DFT results

NiPb₃P₄ (space group I4̄2m, tetragonal), -1% equibiaxial strain in (100) / LDA / volume: 23.3 Å³ per atom
MgCoF4 (space group Cmmm) / GGA-PBEsol / largest spin moment on one atom: 2.684 μB
cubic double perovskite Ba₂BiTaO₆, uniaxial ε_[001] = +1.5%, ε⊥ = 0 / GGA-PBE / electron effective mass: 0.65 electron masses
CuGaO₂ (space group P4/mmm, tetragonal) / GGA-PBE / density of states within about 0.2 eV of the Fermi level: 0.476 states/eV per atom / mean Fermi velocity: 4.082 10⁵ m/s
Mg₂TiSiO₆ (space group R3, rhombohedral), uniaxial ε_[0001] = +3%, ε⊥ = 0 / MACE-MPA-0 (machine-learned potential) / energy relative to the unstrained cell: 7.037 meV/atom / uniaxial stress, positive in tension: 7.480 GPa
Fe2Si (space group P63/mmc) / GGA-PBEsol / magnetic moment: 1.05 μB per atom
Ti₄AlInN₂ (space group P6̄m2, hexagonal) / PET-OMAD-S (machine-learned potential) / formation energy: -1.27 eV per atom
In₅GaBi₆ (space group P4̄m2, tetragonal) / PET-OMAD-S (machine-learned potential) (remark: without LO-TO splitting) / highest zone-center phonon: 118 cm⁻¹
TiSiO4 (space group F-43m) / GGA-PBEsol / Poisson's ratio (Hill average): 0.397 / longitudinal speed of sound in a polycrystal: 8.938 km/s / transverse speed of sound in a polycrystal: 3.696 km/s / elastic Debye temperature: 454.2 K
BaAlSiH (space group P3m1, trigonal), +0.5% equibiaxial strain in (0001) / LDA (remark: doubtful) / hole mass (harmonic mean over directions): 0.550 m_e
NbW₂S₆, two-dimensional structure, biaxially strained in plane by +1% / GGA-PBE / work function: 5.79 eV
TlGaAlP₃ (space group Imm2, orthorhombic), in the unit cell of InGaAlP₃ / GGA-PBEsol / mean distance to the nearest neighbour: 2.390 Å / mean distance from the Tl site to its 4 nearest neighbours: 2.545 Å
HfSnCl₈ (space group P2, monoclinic) / PET-OMat-S+D3(BJ) (machine-learned potential) / formation energy: -1.68 eV per atom
AlGaN₂ (space group P3m1, trigonal) / GGA-PBE / static dielectric constant: 9.7
Zr₂VNb₂N₅ (space group R3m, rhombohedral) / GGA-PBEsol / volume: 10.6 Å³ per atom
Cd₅SeTe₄ (space group R3m, rhombohedral), -1.2% equibiaxial strain in (0001) / optB88-vdW / calculated smallest direct gap: 0.365 eV; vs measured: unstrained Cd5SeTe4 (alloy, F-43m): band gap = 1.43 eV (photoluminescence)
Pt / rSCAN / density of states within about 0.2 eV of the Fermi level: 1.782 states/eV per atom / mean Fermi velocity: 4.217 10⁵ m/s
Ga8P7Sb (space group Cm) / WC / electron effective mass: 0.08 electron masses
HfVS₃Se, two-dimensional structure, in the unit cell of HfSnS₃Se / rev-vdW-DF2 (remark: doubtful) / work function: 5.97 eV
HfTiS₄ (space group P3̄m1, trigonal), uniaxial [0001] strain of +2.4% / PBE+D3(BJ) / lattice constant a: 3.490 Å / lattice constant c: 11.54 Å / density: 4.837 g/cm³ / mean distance to the nearest neighbour: 2.479 Å / shortest distance from Ti to its first shell of neighbours: 2.441 Å / longest distance from Ti to its first shell of neighbours: 2.441 Å
BiS2 (space group P-3m1) / r2SCAN+D3(BJ) / density: 6.408 g/cm³ / mean distance to the nearest neighbour: 2.775 Å / lattice constant a: 4.004 Å / lattice constant c: 5.098 Å / shortest distance from Bi to another atom: 2.775 Å
BaSrRuO₄ (space group I4mm, tetragonal) / GGA-PBEsol / magnetic moment: 0.07 μB per atom
Sr₂NbAgO₆ (space group Fm3̄m, cubic) / MACE-MPA-0 (machine-learned potential) (remark: without LO-TO splitting) / highest zone-center phonon: 746 cm⁻¹
Zn₂Ge (space group Fd3̄m, cubic) / GGA-PBEsol / formation energy: 0.17 eV per atom
Ti3Mo3C2P4 (space group P-3m1) / LDA (remark: doubtful: it includes the strain energy of another functional's geometry) / formation energy: -0.68 eV per atom
Cu₂InGaO₄ (space group P3̄m1, trigonal) / GGA-PBE / elastic constant C33: 367.7 GPa / elastic constant C44: 23.17 GPa / Poisson's ratio (Hill average): 0.355 / longitudinal speed of sound in a polycrystal: 5.534 km/s / transverse speed of sound in a polycrystal: 2.622 km/s / elastic Debye temperature: 374.9 K
NbMoSe₄ (space group P6̄m2, hexagonal) / r²SCAN (remark: doubtful: it includes the strain energy of another functional's geometry) / formation energy: -0.84 eV per atom
BiSbAs₂Cl₂ (space group P6̄m2, hexagonal) / GGA-PBEsol / density of states within about 0.2 eV of the Fermi level: 0.519 states/eV per atom
tetragonal BaTiO₃, uniaxial [001] strain of +0.5% / GW (G0W0@PBEsol) / calculated smallest direct gap: 3.847 eV; vs measured: unstrained BaTiO3 (tetragonal, P4mm): smallest direct gap = 3.13 eV (single crystal, 298 K, from k^2 extrapolation, optical absorption edge)
ThSi (space group P6₃/mmc, hexagonal), uniaxial [0001] strain of +3% / GGA-PBEsol / mean transverse strain: -0.434 %
Ga2InN3 (space group I4/mmm) / LDA / formation energy: -0.16 eV per atom
CoAl₇ (space group Pmmm, orthorhombic), +1.5% equibiaxial strain in (001) / GGA-PBE / calculated band gap: 0.00 eV